Computed values

crystal & space group & case & theory & volume [Å³ per atom] & expt. \\
\hline
Ir4P4Te3S & R3 & -3% biaxial strain in the (0001) plane & HSE06 & 17 & - \\
BeCdZn$_{2}$S$_{4}$ & Cm & - & PET-MAD-S 1.6 (machine-learned potential) & 19 & - \\
Ti2CuGe & P4/mmm & -0.5% biaxial strain in the (001) plane & r2SCAN & 15 & - \\
Rb$_{2}$SiCl$_{6}$ & Fm$\bar{3}$m & - & PBEsol & 26 & - \\
TiRhCuSi2 & I-4m2 & - & PET-OMat-S (machine-learned potential) & 14 & - \\
BaCaAg$_{2}$As$_{2}$ & P$\bar{3}$m1 & -2% isotropic strain within the (11$\bar{2}$0) plane & PBEsol & 23 & - \\
SrGeSSe & P4/mmm & - & PET-OMat-S (machine-learned potential) & 26 & - \\
CdSbCl & P2$_{1}$/m & - & rVV10 & 30 & - \\
W$_{2}$IrNi & Pmm2 & uniaxially strained by -1.5% along [100] & r²SCAN+SOC & 14 & - \\
RuIr & P$\bar{6}$m2 & - & LAK & 14 & - \\
Hg2SSe & P-4m2 & - & r2SCAN & 28 & - \\
Ag$_{5}$Al & P4/mmm & - & r²SCAN+SOC & 17 & - \\
YZn$_{2}$GaAl & Imm2 & - & LDA & 17 & - \\
In$_{3}$Al$_{3}$NP$_{5}$ & P3m1 & pressurized to 3 GPa & N12 & 20 & - \\
Pt$_{2}$AsTe & P$\bar{6}$m2 & - & AM05 & 20 & - \\
Rb$_{4}$AuCl$_{3}$ & Pm$\bar{3}$m & - & r2SCAN & 38 & - \\
LaAgAl$_{6}$ & P4/mmm & - & r2SCAN & 20 & - \\
Sn4SSeTe2 & R-3m & - & B3LYP+SOC & 31 & - \\
GaGeO3 & P-31m & - & PBEsol & 13 & - \\
LaBi$_{2}$Sb & C2/m & - & HISS & 30 & - \\
half-Heusler ZrRhSb & - & +0.5% isotropic strain within the (110) plane & r2SCAN & 21 & - \\
CdGa$_{4}$Bi$_{4}$Se & R3m & - & HISS & 31 & - \\
C54 titanium disilicide & - & -1.2% isotropic strain within the (001) plane & HSE06 & 14 & unstrained TiSi2 (Fddd): volume 14.14 Å³/atom (diffraction) \\
VSb$_{2}$ (vanadium diantimonide) & I4/mcm & -1% isotropic strain within the (110) plane & r²SCAN+D3(BJ) & 19 & unstrained VSb2 (I4/mcm): volume 20.18 Å³/atom (293 K, diffraction) \\
Al$_{3}$PAsSb & P3m1 & +1.6% isotropic strain within the (11$\bar{2}$0) plane & PET-OMat-S (machine-learned potential) & 25 & - \\
CaLa & P$\bar{6}$m2 & - & LDA & 35 & - \\
Co$_{3}$Ag$_{2}$Cu$_{3}$ & P3m1 & - & EAM (force field) & 13 & - \\
CdAgPO$_{4}$ & I$\bar{4}$ & - & r2SCAN & 16 & - \\
Al$_{3}$Ge & Fm$\bar{3}$m & - & LDA & 17 & - \\
CuIn$_{3}$Sb$_{2}$Te$_{2}$ & P$\bar{4}$m2 & uniaxially strained by -3% along [100] & r2SCAN & 32 & - \\
Sr2Y & R-3m & - & HISS & 47 & - \\
LaAgMg$_{4}$In & P4/mmm & - & PET-OMAD-S (machine-learned potential) & 24 & - \\